DFT results

[AM05] TaVCN [R3m]: volume = 10 Å³/atom
[vdW-DF-C09] orthorhombic CdNiO₄ [Amm2]: volume = 10 Å³/atom
[PBEsol] 10H-ZnS, uniaxial [112̄0] strain of -0.5%: volume = 19 Å³/atom [observed: unstrained ZnS (10-layer polytype, P63mc): volume = 19.76 Å³/atom (diffraction)]
[AM05] GeNi2O4 [I-42m]: volume = 13 Å³/atom
[PBEsol] cubic CuNi [Pm3̄m]: volume = 11 Å³/atom
[SevenNet-l3i5+D3(BJ) (machine-learned potential)] ZrSn3Se8 [P-3m1], +3% uniaxial strain along [1-100]: volume = 26 Å³/atom
[PET-OMat-S (machine-learned potential)] trigonal Mo₇CrN₈ [P3m1]: volume = 10 Å³/atom
[PBEsol] monoclinic Sn₂CdSe₂Te [C2]: volume = 27 Å³/atom
[CHGNet 0.3.0 (machine-learned potential)] monoclinic ordered Cs₀.₅Rb₀.₅BiF₄ [P2/m], (010) plane strained biaxially by -1%: volume = 19 Å³/atom
[SevenNet-l3i5 (machine-learned potential)] tetragonal FeLi₂Te₂ [P4̄m2], (001) plane strained biaxially by +1% (remark: not the ground state): volume = 26 Å³/atom
[PBE+D3(BJ)] trigonal ordered HfS₀.₄Se₁.₆ [P3m1]: volume = 24 Å³/atom
[PET-OMat-S+D3(BJ) (machine-learned potential)] rhombohedral Al₂O₃ [R3̄], (0001) plane strained biaxially by +1.6%: volume = 9 Å³/atom [observed: unstrained Al2O3 (R-3c): volume = 8.48 Å³/atom (diffraction)]
[LDA] monoclinic PbSnCs₂Cl₃Br₃ [Pm], under 1.5 GPa pressure: volume = 32 Å³/atom
[PBE] hexagonal Al₃Li [P6₃/mmc]: volume = 16 Å³/atom
[PET-OMat-S (machine-learned potential)] tetragonal Ga₂CuRu [P4/mmm], under 6 GPa pressure: volume = 13 Å³/atom
[rigid-ion Morse (force field)] BaSrZr2O6 [P4/mmm], +3% biaxial strain in the (001) plane: volume = 15 Å³/atom